Calculated properties

formula, space group, system, theory, remark, net spin moment [μB/atom], observed
VMnAg4O6, C2/c, -, PBE+U, -, 0.33, -
FeNaO2, C2/m, -, PBE+U, -, 0.00, "FeNaO2 (R-3m): saturation moment per atom 1.25 μB (in a saturating field, pulsed-field magnetization to 25 T)"
V4Bi5LiO18, Cm, -, PBE+U, -, 0.00, -
InSbNi2O6, R3, -1% biaxial strain in the (0001) plane, r2SCAN, -, 0.00, -
CaCu5-type Co5La, -, +2.4% biaxial strain parallel to (11-20), PBEsol, -, 1.13, unstrained Co5La (P6/mmm): saturation moment per atom 1.22 μB
CoRh, P6_3/mmc, -, r2SCAN, -, 1.36, -
KFeSSe, Cc, "+3.6% biaxial strain in the (001) plane, other dimensions held", PBEsol, not the ground state, 0.68, -
Pt3PdCo3, R3, -, LAK, -, 1.07, -
CuNiCo2, R3m, +2.4% biaxial strain parallel to (10-10), PBEsol, -, 0.92, -
corundum-type Cr2O3, -, -0.5% biaxial strain parallel to (0001), PBEsol+U, -, 0.00, -
CoFeMn2, Immm, +2.4% biaxial strain parallel to (001), revPBE, -, 1.72, -
Mn5SbO12, C2/m, +2.4% biaxial strain parallel to (001), PBE+D3(BJ), -, 0.78, -
ReMoTe4, P-6m2, -, PBE+D3(BJ), -, 0.09, -
Co2NiSi, Fm-3m, -, PBE, -, 0.52, -
Mn2SeTe, P2/m, -1.5% uniaxial strain along [001], r2SCAN, -, 0.00, -
TaVSe4, P-6m2, -1.6% biaxial strain parallel to (0001), PBE+D3(BJ), -, 0.14, -
Cr2BiLiO6, Cmm2, -, PBE+U, -, 0.40, -
Al2CrLi3O6, P2_1/c, -, r2SCAN, -, 0.25, -
NiFe6Mn, P4/mmm, -, PBE, -, 2.10, -
Co3Te4, Fd-3m, -, PW91, doubtful, 0.04, -
LiCdMnF6, C2/c, -, PBE+U, -, 0.44, -
BaTi3O6, P4/mmm, -, PBEsol, -, 0.17, -
Pb2Co2RuMn, P-3m1, uniaxially strained by +0.75% along [1-100], r2SCAN, -, 1.05, -
La3V5SiO14, P1, -, PBE+U, -, 0.43, -
VMoS4, P-3m1, "uniaxial ε_[1-100] = +1%, ε_⊥ = 0", PBE+D3(BJ), -, 0.13, -
CoAgCs2F6, Fm-3m, -, LDA, -, 0.29, -
MnSb, P6_3/mmc, -, LDA+SOC, -, 1.30, saturation moment per atom 1.75 μB
KNbV2O8, R-3, -, PBE+U, -, 0.00, -
CoFe3B4, C222_1, -, PBE, -, 0.53, -
Ni4PtPd2Fe, P4mm, -, r2SCAN, -, 0.91, -
NiCoMn2, Pmmm, "(100) plane strained biaxially by +2.25%, remaining dimensions unchanged", WC, -, 0.27, -
sigma-Ni2P2O7, P2_1/c, -1% biaxial strain parallel to (001), PBE+U, not the ground state, 0.36, -